Within r²SCAN+rVV10, Ba₂OICl [C2/m] is found to have a net magnetic moment μ of 0.00 μB/atom.
Within DFT-r2SCAN, FeCo₂Ir [Fm3̄m] is found to have a density of 12.26 g cm⁻³, a decomposition energy ΔEd (compound minus competing phases) of 54 meV/atom, a cohesive energy Ec of 5.37 eV per atom and a DOS(EF) of 0.82 per eV per atom.
Within DFT-HSE06, Al(SO₄)F [C2/c] is found to have a ΔEf of -2.28 eV per atom.
Within r²SCAN+U fit to orders, K₃MoAsF₅ [P1̄] (transition: Néel) is found to have a θCW (fit to energies of magnetic configurations) of -267 K.
Within r²SCAN+rVV10, K₂Mn₃S₄ [C2/m] is found to have a net magnetic moment μ of 0.00 μB/atom.
As measured, Na2BeF4 (P21/c) has a volume of 12.51 Å³/atom (diffraction). disodium tetrafluoroberyllate [Fddd] was studied in DFT-r2SCAN, where its volume equals 11.8 Å^3/atom.
ThCo2Sn2 [P4/nmm] was studied in DFT-r2SCAN, where its density equals 9.89 g cm⁻³, its decomposition energy ΔEd (compound minus competing phases) equals 97 meV/atom, its cohesive energy Ec equals 4.63 eV per atom and its DOS(EF) equals 0.76 per eV per atom.
EuMg2Sb2 [P-3m1] was studied in DFT-PBE, where its density equals 4.97 g cm⁻³, its decomposition energy ΔEd (compound minus competing phases) equals -121 meV/atom, its cohesive energy Ec equals 2.81 eV per atom and its DOS(EF) equals 0.16 per eV per atom.